{"formula": "orthorhombic ScTaO4", "sg": "Cmmm", "case": "neutral missing Sc atom, -3% biaxial strain in the (100) plane ({110} in the parent tetragonal cell), 24-atom supercell", "xc": "GGA-PBEsol", "largest spin moment on one atom [μB]": 0.573}
{"formula": "hexagonal WS2", "sg": "P63/mmc", "case": "2D slab, 2 ML", "measured": "WS2 (R3m): ionisation energy 5.74 eV (film, 1 layer)", "xc": "HSE06@PBE", "ionization energy [eV]": 5.48}
{"formula": "CuPt-ordered InAlP2", "xc": "GGA-PBEsol", "volume [Å³/atom]": 22.8}
{"formula": "NbWS2Se2", "case": "neutral Se-on-S antisite (next to 1 Nb and 2 W) in a sheet, 36-atom cell", "xc": "r²SCAN", "density of states within about 0.4 eV of the Fermi level [states/eV per atom]": 0.440}
{"formula": "hexagonal ScAlCO", "sg": "P63mc", "case": "neutral missing C atom, periodic cell with 32 atoms", "xc": "GGA-PBEsol", "mean outward shift of the defect site's first shell of neighbours [Å]": 0.081, "largest shift of a host atom [Å]": 0.086}
{"formula": "(11-20) trigonal InGaAl2N4 surface", "sg": "P3m1", "case": "8.1 Å thick layer", "xc": "GGA-PBE", "surface energy [J/m2]": 1.50}
{"formula": "ZrSSe", "sg": "P1", "case": "Ga substituting for Zr (next to 3 S and 3 Se), 1 in 12", "xc": "rVV10", "substitution energy [eV]": 3.99}
{"formula": "(0001) quartz-type GeO2 surface", "case": "7.7 Å thick layer", "xc": "PW91", "surface energy [J/m2]": 0.86}
{"formula": "(100) MnP-type CoP surface", "case": "5.0 Å thick layer", "xc": "GGA-PBEsol", "mean distance to the nearest neighbour [Å]": 2.165, "distance between the film's outermost nuclei [Å]": 4.264, "shortest distance between two atoms [Å]": 2.159}
{"formula": "monoclinic CdHg3SeSTe2", "sg": "Cm", "xc": "Stillinger-Weber (force field)", "bulk modulus [GPa]": 49}
{"formula": "Sb2Te3", "sg": "Pnma", "case": "sheet, 2 layers", "xc": "PBE0@PBE", "ionization energy [eV]": 5.08}
{"formula": "trigonal MgCu3S2Se2", "sg": "P3m1", "case": "Ga-for-Mg substitution, 1-in-4 replacement", "xc": "GGA-PBEsol", "density of states within about 0.4 eV of the Fermi level [states/eV per atom]": 0.550}